Calculated properties

Q: What does r²SCAN give for trirutile CoSb2O6?
A: The local spin moment on Co is 2.56 μB.
Experiment gives it an ordered moment of 3.3 μB (for Co, give or take 0.2, extrapolated to 0 K, by neutron diffraction).

Q: What does GGA-PBEsol give for cubic CoSe2 in Pa-3?
A: The local spin moment on Co is 0.00 μB.

Q: What does HSEsol give for L21 Co2TiSn?
A: The local spin moment on Co is 1.48 μB and the local spin moment on Ti is 0.50 μB.
In experiments on Co2TiSn (Fm-3m), the ordered moment is 1.03 μB (for Co, Moment per Co).

Q: What does r2SCAN+D3 give for YCo3B2 in P6/mmm?
A: The local spin moment on Co is 0.60 μB.

Task: estimate the revTPSS result for Co2TiSi in Fm-3m.
Answer: local spin moment on Co 1.03 μB and local spin moment on Ti 0.01 μB

Q: What does optB88-vdW give for perovskite KCoF3 in Pm-3m?
A: The local spin moment on Co is 2.48 μB.
Experiment gives it an ordered moment of 3.3 μB (perovskite, for Co).

Task: estimate the r²SCAN result for CoS2 in Pa-3.
Answer: local spin moment on Co 1.05 μB
When it is measured, the ordered moment is 0.882 μB (pyrite type, single crystal, for Co, 20 K, unpolarised neutron diffraction).

Q: What does B3LYP give for B2 CoAl in Pm-3m?
A: The local spin moment on Co is 1.02 μB.

Q: What does rVV10 give for CoPS3 in C2/m?
A: The local spin moment on Co is 0.85 μB.
Experimentally, CoPS3 (C2/m) has an ordered moment of 3.4 μB (monoclinic layered van der Waals, for Co, neutron diffraction).

Q: What does r2SCAN0 give for α-Co in P63/mmc?
A: The local spin moment on Co is 2.37 μB.
In the lab, it shows an ordered moment of 1.72 μB (for Co, 0 K, neutron diffraction).

Q: What does r2SCAN+rVV10 give for Co2VGa in Fm-3m?
A: The local spin moment on Co is 1.11 μB and the local spin moment on V is 0.01 μB.

Task: estimate the HSE result for cubic Co3O4.
Answer: local spin moment on Co 2.48 μB
As measured, it has an ordered moment of 3.02 μB (normal spinel, for Co).

Q: What does HSEsol give for shandite-type Co3Sn2S2?
A: The local spin moment on Co is 1.22 μB.
In the lab, Co3Sn2S2 (R-3m) shows an ordered moment of 0.33 μB (rhombohedral shandite, single crystal, for Co, 10 K, SQUID hysteresis loop).

Q: What does vdW-DF3-opt2 give for CdI2-type CoBr2?
A: The local spin moment on Co is 2.42 μB.
As measured, it has an ordered moment of 2.8 μB (for Co, neutron diffraction).

Task: estimate the vdW-DF-cx result for Cu2CoSnS4 in I-42m.
Answer: local spin moment on Co 1.83 μB

Task: estimate the r²SCAN result for spherocobaltite (CoCO3).
Answer: local spin moment on Co 2.59 μB